We ran HSE06 hybrid DFT on orthorhombic Mn4HTe2Br3 (P222_1) and found that its theoretical band-gap energy is 0.89 eV.
When cubic BiTi3N (Pm-3m) (double counting: fixed, bands: r2scan, kelvin: 600) is calculated with r2SCAN+DMFT at 600 K with a fixed double counting, paramagnetic, the DMFT gap in the paramagnetic phase is 0.0 eV, the largest long-lived local moment along one axis in paramagnetic DMFT is 0.47 Bohr magnetons and the largest DMFT instantaneous on-site magnetic moment (z component) is 1.62 Bohr magnetons.
When tetragonal CoMn (P4/nmm) is calculated with r2SCAN meta-GGA, the formation energy is -0.13 eV/atom.
We ran r2SCAN+rVV10 on K3Mg3Al5Ir4O24 (P312) and found that its cell volume per atom is 14.4 Å³/atom.
We ran r2SCAN meta-GGA on trigonal Zn5Ta3Ba (P-3m1) and found that its density ρ is 8.94 g/cm³, its E_hull (compound itself excluded from the hull) is 42 meV per atom and its density of states at the Fermi level is 0.53 per eV per atom.
We ran r2SCAN meta-GGA on triclinic Hf4La3N3 (P1) (remark: the magnetic order is undecided) and found that its magnetic moment per atom is 0.00 μB per atom.
When tetragonal ZrCu2O4 (I4_1/a) is calculated with r2SCAN meta-GGA, the formation energy is -2.00 eV/atom.
We ran r2SCAN meta-GGA on monoclinic MoBeO3 (P2_1) and found that its magnetic moment per atom is 0.00 μB per atom.
When monoclinic CrYSiO5 (C2/c) is calculated with r2SCAN meta-GGA, the magnetic moment per atom is 0.00 μB per atom.
We ran r2SCAN+U on tetragonal PdNi2F6 (P4_2/mnm) and found that its density ρ is 5.16 g/cm³ and its E_hull (compound itself excluded from the hull) is 16 meV per atom.
When rhombohedral AlGaO3 (R3c) is calculated with r2SCANh, the theoretical E_g (direct) is 5.94 eV, the density ρ is 5.37 g/cm³ and the E_hull (compound itself excluded from the hull) is 15 meV per atom. Measurements on AlGaO3 (alloy, R-3c) find a band gap of 6.45 eV (film, XPS energy-loss onset).
When trigonal Mn3MoNbP5 (P3m1) is calculated with r2SCAN+rVV10, the cell volume per atom is 14.1 Å³/atom.
We ran PBEsol+DMFT at 600 K with a fixed double counting, paramagnetic on NbVS6 (Pm) (double counting: fixed, bands: pbesol, kelvin: 600) and found that its DMFT gap in the paramagnetic phase is 0.0 eV, its largest long-lived local moment along one axis in paramagnetic DMFT is 1.20 Bohr magnetons and its largest DMFT instantaneous on-site magnetic moment (z component) is 1.96 Bohr magnetons.
When SiO2 (C2/m) is calculated with r2SCAN meta-GGA, the shear modulus is 52 GPa and the Young's modulus (Y) is 133 GPa. Measurements on SiO2 (amorphous) find a Young's modulus of 73 GPa (bulk). Measurements on SiO2 (amorphous, glass) find a shear modulus of 31 GPa.
We ran r2SCAN meta-GGA on BN (P63mc) and found that its cell volume per atom is 5.9 Å³/atom. In the lab, BN (F-43m) shows a volume of 5.91 Å³/atom (diffraction).
When cubic MgSm2S4 (Fd-3m) is calculated with r2SCAN meta-GGA, the K_0 is 64 GPa.
We ran r2SCAN meta-GGA on trigonal BeMn7Zr4 (P-3m1) and found that its formation energy is -0.13 eV/atom.
When trigonal PtCuSe2 (P3m1) is calculated with r2SCAN+rVV10, the cell volume per atom is 19.3 Å³/atom.
We ran r2SCAN meta-GGA on the (21-31) face of rhombohedral Cr7Ni6LaO18 (R-3) and found that its surface energy σ is 1.81 J/m^2.
We ran r2SCAN meta-GGA on tetragonal V4N5 (I4/m) and found that its magnetic moment per atom is 0.00 μB per atom.
We ran r2SCAN meta-GGA on orthorhombic WVCoN4 (C222_1) and found that its density ρ is 7.72 g/cm³, its E_hull (compound itself excluded from the hull) is 120 meV per atom, its E_coh is 5.69 eV/atom and its density of states at the Fermi level is 0.02 per eV per atom.
When orthorhombic Pd3Mn2Mg (Cmme) is calculated with r2SCAN meta-GGA, the magnetic moment per atom is 0.00 μB per atom.
We ran HSE06 hybrid DFT on cubic Ac2RaO4 (Fd-3m) and found that its theoretical band-gap energy is 3.83 eV.
We ran r2SCAN+rVV10 on monoclinic Ru3Se5F2 (P2_1) and found that its theoretical band-gap energy is 0.23 eV.
We ran r2SCAN+rVV10 on triclinic Cu2AgPO4 (P-1) and found that its theoretical band-gap energy is 0.00 eV.
We ran r2SCAN meta-GGA on orthorhombic V2Fe2CoZnO10 (Pmn2_1) and found that its formation energy is -1.98 eV/atom.
We ran r2SCAN meta-GGA on Ni9Ge (R-3m) and found that its cell volume per atom is 10.7 Å³/atom.
We ran r2SCAN meta-GGA on tetragonal Cu5NiMn2 (P4/mmm) and found that its largest local moment is 3.79 Bohr magnetons, its saturation magnetisation μ_0M_s is 0.00 T, its spin polarization ratio at the Fermi energy (absolute value) is 0.00 % and its lowest energy among non-FM spin configurations, referenced to FM is -27 meV per magnetic atom.
We ran r2SCAN meta-GGA on tetragonal SnCuV2 (P4mm) and found that its largest local moment is 1.80 Bohr magnetons, its saturation magnetisation μ_0M_s is 0.00 T and its spin polarization ratio at the Fermi energy (absolute value) is 0.00 %.
When monoclinic NbGdSiN4 (C2/c) is calculated with r2SCAN meta-GGA, the density ρ is 5.77 g/cm³, the E_hull (compound itself excluded from the hull) is 78 meV per atom and the E_coh is 6.25 eV/atom.
When triclinic CuLiNaOF2 (P-1) is calculated with r2SCAN meta-GGA, the cell volume per atom is 10.2 Å³/atom.
We ran r2SCAN+rVV10 on monoclinic Ag5S3 (C2) and found that its density ρ is 6.66 g/cm³, its E_hull (compound itself excluded from the hull) is 19 meV per atom, its E_coh is 3.22 eV/atom and its density of states at the Fermi level is 0.06 per eV per atom.